Simulation summary

When B20-type manganese monogermanide (+3% uniaxial strain along [001], other dimensions held) is calculated with DFT (LDA), the total magnetic moment per atom is 1.0 μB/atom. Experimentally, unstrained MnGe (cubic B20 (FeSi type), P213) has a saturation moment per atom of 1 μB (ceramic, high-field magnetisation).
When YFeIn [C2/m] (at 4 GPa) is calculated with hybrid DFT (HSE06) (remark: doubtful: it relaxed to a cell whose proportions differ from the given one's by over 8%), the total magnetic moment per atom is 0.9 μB/atom.
We ran DFT (PBEsol) on V2GeO6 [C2/m] (spins alternating (010) planes) and found that its total magnetic moment per atom is 0.0 μB/atom.
We ran HISS on RuCo₇ [P-6m2] and found that its total magnetic moment per atom is 1.9 μB/atom.